- Al2B3N5 [R3m]: r²SCAN (remark: doubtful) lattice contribution to the c-axis thermal conductivity at 300 K 41.99 W m-1 K-1
- ScPtGa [P-62m]: HSE06 DOS within ~0.2 eV of EF 0.507 states/eV per atom
- LiBiS2 [R-3m]: SevenNet-0 (machine-learned potential) V/N 22 A^3/atom
- SrCaNI [P-3m1]: vdW-DF-cx V/N 24 A^3/atom
- YGaO2S [P4mm]: SevenNet-0 (machine-learned potential) frequency of the lowest Γ-point optical mode (negative values denote imaginary frequencies) 133.2 cm^-1
- Nb2TaRh [P4/mmm]: MS1 DOS within ~0.2 eV of EF 0.866 states/eV per atom, average Fermi velocity 3.750 10⁵ m/s
- CuNi4Zn5 [P4/mmm]: MACE-MPA-0 (machine-learned potential) modulus of rigidity (Hill average) 51.29 GPa, isotropic Young's modulus in the Voigt–Reuss–Hill (VRH) scheme 136.9 GPa, single-crystal elastic constant C11 202.2 GPa, single-crystal elastic constant C12 77.43 GPa, single-crystal elastic constant C13 130.4 GPa, single-crystal elastic constant C33 158.4 GPa
- Ti2Sn [I4/mmm], +2.4% shear strain between [001] and [100]: r2SCAN+SOC DOS within ~0.2 eV of EF 1.070 states/eV per atom, average Fermi velocity 1.871 10⁵ m/s, energy relative to the unstrained structure 3.144 meV per atom, shear stress τ 2.301 GPa
- Cs2K2NaLi3Te4 [Fmm2]: PBEsol compression modulus 17 GPa
- ZrCuGe2 [P4/nmm]: rev-vdW-DF2 V/N 17 A^3/atom
- ZrHfNiSi3 [Amm2]: r²SCAN (remark: without LO-TO splitting) highest-frequency Γ mode without LO–TO splitting 378 cm^-1
- V9Ti2Re [Cmmm], +3% biaxial strain in the (010) plane: LDA DOS within ~0.4 eV of EF 1.551 states/eV per atom
- hafnon (HfSiO4), -2% uniaxial strain along [110]: r²SCAN energy relative to the unstrained structure 2.317 meV per atom, uniaxial stress (tension positive) -3.412 GPa
- Sb2S2Se [R-3m], at 4.5 GPa: LDA V/N 22 A^3/atom
- HfZrN [Cmmm]: optB86b-vdW (remark: doubtful: it includes the strain energy of another functional's geometry) enthalpy of formation -1.4 eV per atom
- GdCuOSe [P4/nmm], +1.5% uniaxial strain along [100]: PBEsol V/N 16 A^3/atom
- In3TePS [P3m1]: TM enthalpy of formation -0.3 eV per atom
- Fr2AuScBr2Cl4 [I4/mmm]: PET-MAD-S 1.6 (machine-learned potential) modulus of rigidity (Hill average) 9.82 GPa, isotropic Young's modulus in the Voigt–Reuss–Hill (VRH) scheme 25.38 GPa, single-crystal elastic constant C11 24.46 GPa, single-crystal elastic constant C12 17.81 GPa, single-crystal elastic constant C13 7.55 GPa, single-crystal elastic constant C33 80.93 GPa
- KIrS2 [R3m]: PBEsol (remark: without LO-TO splitting) highest-frequency Γ mode without LO–TO splitting 344 cm^-1
- NaAlS2 [C2/c]: MACE-MPA-0 (machine-learned potential) (remark: without LO-TO splitting) highest-frequency Γ mode without LO–TO splitting 477 cm^-1
- CrGeS2 [R-3m], on the lattice of CrSnS2: PBEsol+DMFT largest persistent d-electron local moment in the paramagnet 2.996 μB, largest instantaneous d-shell magnetic moment 3.239 μB
- Na2Ni3Se4 [Fmmm]: MACE-MPA-0 (machine-learned potential) enthalpy of formation -0.5 eV per atom
- Mg2C [Fm-3m]: HSE06 calculated minimum direct energy gap 2.362 eV
- TiPtAl5 [P4/mmm]: MS2 (remark: doubtful: it includes the strain energy of another functional's geometry) enthalpy of formation -0.5 eV per atom
- ZnHfO3 [R3c]: SG4 directionally averaged hole effective mass (harmonic mean) 2.713 mₑ
- TiNb2Sb [P4_2/mmc]: optB88-vdW (remark: doubtful: it includes the strain energy of another functional's geometry) enthalpy of formation -0.2 eV per atom
- chalcopyrite ZnGeP2: PBEsol (remark: without LO-TO splitting) highest-frequency Γ mode without LO–TO splitting 388 cm^-1 [experiment: highest zone-centre phonon 399 cm⁻¹ (optical phonon spectroscopy)]
- Zn8S3Se5 [R3m]: PBEsol V/N 21 A^3/atom
- K2NiF4-type Ba2ZrO4: r²SCAN V/N 17 A^3/atom [experiment: volume 17.16 Å³/atom (diffraction)]
- FeGeF6 [R-3]: MS-PBEl maximum atom-resolved spin moment 3.736 μB
- Pb2Ge3C [Imm2]: LDA V/N 22 A^3/atom
- ZrSc3Mo6Cr2 [R3m]: PBEsol frequency of the lowest Γ-point optical mode (negative values denote imaginary frequencies) 92.81 cm^-1